According to GGA-PBEsol, the Mg$_3$Co$_2$Ru (0001) surface [P-3m1, no. 164] has a surface energy σ of 1.02 J/m2.

According to r²SCAN+rVV10, SiAs2S5 [P21/c] has a calculated density of 2.92 g cm⁻³ and a cohesive energy of 3.66 eV per atom.

According to r²SCAN+rVV10, Sc$_3$AsO$_6$ [P-1, no. 2] has a magnetization M of 0.00 μB per atom.

According to r²SCAN+D4, the (100) surface of LiCdBi [F-43m] has a surface energy σ of 0.51 J/m2.

According to r²SCAN+DMFT at 600 K with U = 9 eV and a fixed double counting, TiHS [P-6m2, no. 187] (u: 9.0, double counting: fixed, bands: r2scan, kelvin: 600) has a minimum of the magnetic-ion character at the VBM and at the CBM (DMFT, 0 if gapless or if the gap is set by a wide band) of 0.00 %.

At the r²SCAN level, the Mg$_3$Mn$_2$Ge$_2$Te$_7$ (11-22) surface [P3m1, no. 156] shows a surface energy σ of 0.35 J/m2.

At the r²SCAN level, W$_3$CrPt$_8$ [Cmmm, no. 65] shows a cell volume per atom of 15.0 Å³/atom.

At the GGA-PBEsol level, Y3Zr3CoSb2 [P-62m] (remark: the magnetic order is undecided) shows a largest site-resolved magnetic moment of 0.16 μB, a μ$_{0M}$ of 0.05 T and an abs(P(E$_F$)) of 8 %.

According to r²SCAN, the MnPt$_2$ (103) surface [I4/mmm, no. 139] has a work function Φ of 5.07 eV.

At the r²SCAN+DMFT at 600 K, paramagnetic level, Ba4Mo3TcO12 [Im-3m] (double counting: following, bands: r2scan, kelvin: 600) shows a paramagnetic DMFT band gap of 0.0 eV, a long-lived local magnetic moment (DMFT) of 1.75 μB and a DMFT local moment μ$_{loc}$ (instantaneous) of 2.3 μB.

According to r²SCAN, the LiBe$_4$H$_4$(BH$_4$)$_5$ (101) surface [I-4, no. 82] has a surface energy σ of 0.03 J/m2.

At the r²SCAN level, AuGaZrO$_4$ [P-1, no. 2] shows a calculated smallest direct gap of 1.60 eV.

At the r²SCAN level, BaAg$_2$MnO$_6$ [Pnma, no. 62] shows a largest site-resolved magnetic moment of 1.32 μB, a μ$_{0M}$ of 0.00 T and an energy of the lowest non-ferromagnetic order relative to the ferromagnetic state of -34 meV per magnetic atom.

According to r²SCAN, InTa$_3$N$_6$ [Pbcm, no. 57] has a magnetization M of 0.00 μB per atom.

As measured, LaAlO3 (rhombohedral perovskite, R-3c) has a bulk modulus of 177 GPa (XRD). At the r²SCAN level, LaAlO$_3$ [Cmcm, no. 63] shows a B$_0$ of 138 GPa.

At the r²SCAN level, Fe4C [P6122] shows a μ0H_a (r2SCAN, self-consistent) of 2.4 T, a magnetic hardness parameter κ (self-consistent r2SCAN) of 0.76, a (BH)max upper limit (r2SCAN, self-consistent) of 904 kJ/m³ and a μ_0M (r2SCAN) of 2.13 T.

According to r²SCAN, Mn$_2$IrPd$_2$Be [Pm, no. 6] has a magnetization M of 0.04 μB per atom.

At the r²SCAN level, the (110) surface of In2Si2O7 [C2/m] shows a VBM depth below vacuum of 7.58 eV.

According to r²SCAN, the Fe$_4$Co$_3$Ni (100) surface [P4/mmm, no. 123] has a surface energy σ of 2.64 J/m2.

According to r²SCAN, Mn$_3$PtS$_6$ [C2/m, no. 12] has a calculated density of 4.89 g cm⁻³, an E$_{hull}$ (compound itself excluded from the hull) of 79 meV per atom, a cohesive energy of 4.05 eV per atom and a density of states at the Fermi level of 0.31 per eV per atom.

At the HSE level, Ag11Mg11Fe3AlO3F39 [R3] shows a calculated smallest direct gap of 2.57 eV.

According to r²SCAN, MgHfMn$_2$ [P1, no. 1] has a calculated density of 7.36 g cm⁻³, an E$_{hull}$ (compound itself excluded from the hull) of 54 meV per atom, a cohesive energy of 3.72 eV per atom and a density of states at the Fermi level of 0.66 per eV per atom.

At the r²SCAN level, KTcAs [P4/nmm, no. 129] shows a largest site-resolved magnetic moment of 0.65 μB, a μ$_{0M}$ of 0.11 T, an abs(P(E$_F$)) of 30 % and an energy of the lowest non-ferromagnetic order relative to the ferromagnetic state of 14 meV per magnetic atom.

At the r²SCAN+rVV10 level, Ga$_2$MoO$_6$ [P2/c, no. 13] shows a magnetization M of 0.00 μB per atom.

At the r²SCAN level, MoMnRu$_6$ [P-6m2, no. 187] shows an E$_{form}$ of -0.02 eV per atom.

According to r²SCAN+U, FeScRuO$_5$ [P2$_1$/c, no. 14] has a cell volume per atom of 13.8 Å³/atom.

At the r²SCAN+rVV10 level, Bi2WO7 [Cm] shows a magnetization M of 0.00 μB per atom.

According to r²SCAN, CaPdAs [Pnma, no. 62] has a calculated bandgap energy of 0.00 eV.

According to r²SCAN, BaC$_2$ [Cmce, no. 64] has a magnetization M of 0.00 μB per atom.

According to r²SCAN+rVV10, (AsF3)(BF3) [P-1] has a calculated density of 2.90 g cm⁻³ and a cohesive energy of 4.47 eV per atom.

In experiments on Mg3BN3 (P63/mmc), the density is 2.39 g/cm³ (hexagonal, Mg3BN3(I), low-pressure phase). According to r²SCAN, low-pressure Mg$_3$BN$_3$ has a calculated density of 2.41 g cm⁻³, an E$_{hull}$ (compound itself excluded from the hull) of 16 meV per atom and a cohesive energy of 4.71 eV per atom.

According to r²SCAN, IrHfBa$_{2}$O$_{6}$ [No. 194] has a calculated bandgap energy of 0.31 eV.